{"formula": "post-perovskite calcium ruthenium trioxide", "xc": "r2SCAN", "highest lattice vibrational frequency [cm^-1]": 732, "maximum ω_LO(Γ) [cm^-1]": 732, "average phonon frequency ⟨ω⟩ [cm^-1]": 356, "Debye temperature θ_D from the average phonon frequency [K]": 683, "largest phonon band gap [cm^-1]": 0, "ZPE [meV per atom]": 66.2, "measured": "Debye temperature 607 K (polycrystal, calorimetric, low-temperature heat capacity)"}
{"formula": "CoMn3O8", "sg": "P63mc", "xc": "r2SCAN+U", "highest lattice vibrational frequency [cm^-1]": 734, "average phonon frequency ⟨ω⟩ [cm^-1]": 445, "Debye temperature θ_D from the average phonon frequency [K]": 854, "largest phonon band gap [cm^-1]": 0, "ZPE [meV per atom]": 82.8, "specific heat at constant volume at 298 K [J/(g K)]": 0.580}
{"formula": "cubic Ba2FeTaO6 (barium iron tantalate)", "sg": "Fm-3m", "xc": "r2SCAN+U", "highest lattice vibrational frequency [cm^-1]": 792, "average phonon frequency ⟨ω⟩ [cm^-1]": 299, "Debye temperature θ_D from the average phonon frequency [K]": 574, "largest phonon band gap [cm^-1]": 107, "ZPE [meV per atom]": 55.6, "specific heat at constant volume at 298 K [J/(g K)]": 0.337}
{"formula": "hexagonal ScPdGe", "sg": "P-62m", "xc": "r2SCAN", "highest lattice vibrational frequency [cm^-1]": 261, "average phonon frequency ⟨ω⟩ [cm^-1]": 162, "Debye temperature θ_D from the average phonon frequency [K]": 311, "largest phonon band gap [cm^-1]": 0, "ZPE [meV per atom]": 30.2, "specific heat at constant volume at 298 K [J/(g K)]": 0.315}